How well do first-principles methods describe AgCdVO4 (Pnma)?

Volume
- calculated, r²SCAN+rVV10: 13.19 Å³/atom
- calculated, PBE+U: 14.07 Å³/atom
- calculated, DFT-PBE: 13.96 Å³/atom
- calculated, SevenNet-0 (machine-learned potential): 14.07 Å³/atom
- calculated, DFT-r2SCAN: 13.38 Å³/atom
- experiment: 13.29 Å³/atom (diffraction)